{"formula": "TaWSi₄", "sg": "Cmmm", "xc": "r²SCAN", "ΔHf [eV atom⁻¹]": -0.34}
{"formula": "ZrSn₃Se₃S₅", "sg": "P1", "xc": "r2SCAN+D3(BJ)", "ΔHf [eV atom⁻¹]": -0.77}
{"formula": "CdSnO₂", "sg": "Cm", "xc": "GGA-PBEsol", "ΔHf [eV atom⁻¹]": -1.25}
{"formula": "TaAsO₅", "sg": "C2/c", "xc": "r²SCAN", "ΔHf [eV atom⁻¹]": -2.24}
{"formula": "nickel monosilicide (NiSi)", "sg": "Pmmn", "xc": "GGA-PBE", "remark": "doubtful: it includes the strain energy of another functional's geometry", "ΔHf [eV atom⁻¹]": -0.45, "expt.": "NiSi (Pnma): formation enthalpy -0.447 eV/atom"}
{"formula": "ZrTiSi₂", "sg": "Pmn2₁", "xc": "GGA-PBEsol", "remark": "doubtful: it includes the strain energy of another functional's geometry", "ΔHf [eV atom⁻¹]": -0.92}
{"formula": "potassium lutetium tetrafluoride (KLuF₄)", "sg": "R-3m", "xc": "GGA-PBEsol", "ΔHf [eV atom⁻¹]": -3.63}
{"formula": "LaScBiAlO₆", "sg": "R3", "xc": "SevenNet-0 (machine-learned potential)", "ΔHf [eV atom⁻¹]": -2.70}
{"formula": "titanium aluminide (TiAl)", "sg": "P-6m2", "xc": "GGA-PBEsol", "ΔHf [eV atom⁻¹]": -0.25, "expt.": "TiAl (P4/mmm): formation enthalpy -73 kJ/mol"}
{"formula": "gamma-InSe", "sg": "R3m", "case": "sheet, 1 layer", "xc": "PBE+D3", "ΔHf [eV atom⁻¹]": -0.49}
{"formula": "H4Pb2CuO4Cl2", "sg": "P4mm", "xc": "SevenNet-0 (machine-learned potential)", "ΔHf [eV atom⁻¹]": -1.07}
{"formula": "BiOI", "sg": "Pnma", "xc": "r²SCAN", "ΔHf [eV atom⁻¹]": -1.04}